First-principles data

[PBEsol] NaFeO2 [P41212], Mn substituting for Fe, 1 in 8: substitutional energy = -0.3 eV
[PBEsol] monoclinic Ga2AlPAs2 [Pm], N-on-P substitution (NP) (next to 2 Al and 2 Ga), sublattice concentration 1/4: calculated gap between the highest occupied and lowest unoccupied levels = 0.000 eV
[rev-vdW-DF2] Janus PtSSe [P3m1], sheet, 2 layers (remark: doubtful): valence band maximum below the vacuum level = 4.7 eV
[PBEsol] orthorhombic SiCO4 [C2221], (110) surface, slab thickness = 13.3 Å: valence band maximum below the vacuum level = 8.6 eV
[HSE03] RuSe2 [Pa-3]: calculated electronic band gap = 0.9 eV; vs experiment: band gap = 0.9 eV
[PBE] PdTeSe [C2/m], (001) surface, 11.5 Å film: DOS within ~0.2 eV of E_F = 0.521 states/eV per atom
[r2SCAN] hexagonal ordered Hf0.25Ti0.75 [P63/mmc], (0001) surface, slab thickness = 7.0 Å: surface formation energy = 2.2 J/m2
[PBEsol] cubic indium monophosphide [F-43m], (110) surface, slab thickness = 16.6 Å: electron affinity (EA) = 4.2 eV; vs experiment: electron affinity = 4.4 eV ((110) face, derived from the photoelectric threshold)
[r2SCAN] cubic ordered Mg0.5Cd0.5Ga2O4 [F-43m], neutral Cd-on-Ga antisite (CdGa), supercell of 28 atoms (remark: doubtful): net spin magnetic moment per cell = 1 μ_B
[LDA] GaAl2As3 [I-4m2], (100) surface, 4.0 Å film (remark: doubtful: it includes the strain energy of another functional's geometry): surface formation energy = 0.7 J/m2
[PBE] SnSi4C3Ge2 [P3m1], neutral Ge vacancy (3-fold site), 30-atom cell: DOS within ~0.4 eV of E_F = 0.160 states/eV per atom
[PBE] orthorhombic Ir3Pt [Pmmn], (010) surface, slab thickness = 5.8 Å: WF = 5.6 eV
[HSE06@PBE] ferroelectric orthorhombic hafnium(IV) oxide, (100) surface, slab thickness = 5.2 Å: calculated min. direct gap = 5.914 eV; vs experiment: bulk HfO2 (phase not stated): smallest direct gap = 5.9 eV
[RPBE] monoclinic Ta3Nb4VN8 [Cm]: DOS within ~0.4 eV of E_F = 0.122 states/eV per atom
[LDA] α-stannous sulfide [Pnma], 2D sheet, 1 monolayer: calculated min. direct gap = 1.487 eV; vs experiment: bulk SnS (orthorhombic, Pnma): smallest direct gap = 1.3 eV
[PBE] cubic ordered Na0.75Li0.25I [Pm-3m] (remark: doubtful: it includes the strain energy of another functional's geometry): energy relative to the composition-weighted average of NaI and LiI in their Fm-3m forms = 16.67 meV per atom
[PBEsol] polar orthorhombic zirconium(IV) oxide, (100) surface, slab thickness = 5.3 Å: surface formation energy = 1.3 J/m2; vs experiment: ZrO2 (monoclinic, P21/c): mean surface energy = 2.9 J/m² (surface enthalpy, hydrated surface, averaged over facets, calorimetry on nanoparticles)
[PBEsol] CrB-type calcium monosilicide [Cmcm], (001) surface, slab thickness = 9.7 Å: WF = 3.4 eV
[PBEsol] Pb2HfTiO6 [I4/m] (remark: doubtful: it includes the strain energy of another functional's geometry): formation energy = -2.4 eV atom⁻¹
[PBEsol] HfSeTe, Cl-on-Te substitution (ClTe) in a sheet, Cl doping level: 25% (remark: doubtful): WF = 4.6 eV
[r2SCAN] monoclinic Hf2TiSe6 [C2/m], 2D sheet, 2-layer slab: valence band maximum below the vacuum level = 5.5 eV
[MACE-MPA-0 (machine-learned potential)] hexagonal Ti4ZnSnN2 [P-6m2], neutral Zn-on-Sn antisite (ZnSn), vs. pure elements, 32 atoms/cell: E_f = 0.0 eV
[RPBE] orthorhombic NiSi (nickel monosilicide) [Pmmn], neutral interstitial C (C_i), nickel-rich, 32 atoms/cell (remark: doubtful: it includes the strain energy of another functional's geometry): E_f = 4.1 eV
[rev-vdW-DF2] orthorhombic ordered Sn0.5Si0.5O2 [Cmmm], (010) surface, slab thickness = 12.9 Å: electron affinity (EA) = 5.9 eV